{"compound": "rutile ruthenia", "system": "-0.5% [001] uniaxial strain", "method": "DFT-PBEsol", "volume [Å³ per atom]": 10, "measured": "unstrained RuO2 (P42/mnm): volume = 10.46 Å³/atom (diffraction)"}
{"compound": "SrMg2Sb2", "space_group": "P-3m1, No. 164", "system": "-2% (0001) biaxial strain", "method": "DFT-r2SCAN", "volume [Å³ per atom]": 30, "measured": "unstrained SrMg2Sb2 (P-3m1): volume = 29.96 Å³/atom (diffraction)"}
{"compound": "GaAlP2", "space_group": "P-4m2", "method": "DFT (LDA)", "volume [Å³ per atom]": 20}
{"compound": "antifluorite rubidium(I) oxide", "method": "PET-MAD-S 1.6+D3(BJ) (machine-learned potential)", "volume [Å³ per atom]": 25, "measured": "volume = 25.52 Å³/atom (diffraction)"}
{"compound": "rutile-type iridium(IV) oxide", "method": "BLYP", "volume [Å³ per atom]": 11, "measured": "volume = 10.68 Å³/atom (diffraction)"}
{"compound": "cristobalite-like boron orthophosphate", "method": "AM05", "volume [Å³ per atom]": 11, "measured": "volume = 10.38 Å³/atom (diffraction)"}
{"compound": "rock salt lead monotelluride", "method": "PET-OMAD-S (machine-learned potential)", "volume [Å³ per atom]": 33, "measured": "volume = 33.73 Å³/atom (diffraction)"}
{"compound": "3C-gallium monophosphide", "system": "at 2 gigapascals", "method": "DFT (LDA)", "volume [Å³ per atom]": 20, "measured": "GaP (F-43m) at ambient pressure: volume = 20.24 Å³/atom (diffraction)"}
{"compound": "MgSnO2", "space_group": "P-4m2", "method": "DFT-PBEsol", "volume [Å³ per atom]": 15}
{"compound": "AlB2-type zirconium boride", "system": "at 10 gigapascals", "method": "PET-MAD-S 1.6 (machine-learned potential)", "volume [Å³ per atom]": 10, "measured": "ZrB2 (P6/mmm) at ambient pressure: volume = 10.18 Å³/atom (diffraction)"}
{"compound": "TiRe", "space_group": "Pm-3m", "method": "DFT (LDA)", "volume [Å³ per atom]": 14, "measured": "volume = 14.95 Å³/atom (diffraction)"}
{"compound": "MoSiC2", "space_group": "R3m", "method": "DFT-PBEsol", "volume [Å³ per atom]": 11}
{"compound": "HfVNbN3", "space_group": "I4mm, No. 107", "method": "DFT-PBEsol", "volume [Å³ per atom]": 10}
{"compound": "lanthanum hexaboride", "space_group": "Pm-3m, No. 221", "system": "at 5 gigapascals", "method": "DFT-r2SCAN", "volume [Å³ per atom]": 10, "measured": "LaB6 (Pm-3m) at ambient pressure: volume = 10.26 Å³/atom (diffraction)"}
{"compound": "dipotassium tetrabromopalladate", "space_group": "P4/mmm, No. 123", "system": "+1% [001] uniaxial strain", "method": "WC", "volume [Å³ per atom]": 34, "measured": "unstrained K2PdBr4 (P4/mmm): volume = 33.79 Å³/atom (diffraction)"}
{"compound": "zinc-blende GaSb", "space_group": "F-43m", "system": "-2% biaxial strain in the (001) plane", "method": "PET-MAD-S 1.6 (machine-learned potential)", "volume [Å³ per atom]": 28}
{"compound": "LiBC", "space_group": "P63/mmc", "system": "at 6 GPa", "method": "PW91", "volume [Å³ per atom]": 7}
{"compound": "TiSiO4", "space_group": "I-4m2", "method": "MACE-MPA-0 (machine-learned potential)", "remark": "doubtful: the cell's symmetry or starting geometry may have kept it from a lower structure", "volume [Å³ per atom]": 21}
{"compound": "δ-niobium dihydride", "system": "-2.4% [001] uniaxial strain", "method": "DFT-PBEsol", "volume [Å³ per atom]": 8, "measured": "unstrained NbH2 (Fm-3m): volume = 7.92 Å³/atom (diffraction)"}
{"compound": "fluorite-type PtGa2", "space_group": "Fm-3m, No. 225", "method": "PET-OMat-S (machine-learned potential)", "volume [Å³ per atom]": 18, "measured": "volume = 17.21 Å³/atom (diffraction)"}
{"compound": "Hf2Au", "space_group": "I4/mmm, No. 139", "system": "+0.8% (001) biaxial strain", "method": "DFT-r2SCAN", "volume [Å³ per atom]": 20, "measured": "unstrained Hf2Au (I4/mmm): volume = 20.19 Å³/atom (diffraction)"}
{"compound": "CsCl-type ScRu", "method": "DFT-PBEsol", "volume [Å³ per atom]": 16, "measured": "volume = 16.43 Å³/atom (diffraction)"}
{"compound": "3C-SiC", "space_group": "F-43m", "system": "+0.8% uniaxial strain along [110]", "method": "DFT-PBEsol", "volume [Å³ per atom]": 10, "measured": "unstrained SiC (F-43m): volume = 10.35 Å³/atom (diffraction)"}
{"compound": "rock salt lead monoselenide", "space_group": "Fm-3m, No. 225", "method": "PET-OMAD-S (machine-learned potential)", "volume [Å³ per atom]": 28, "measured": "volume = 28.71 Å³/atom (diffraction)"}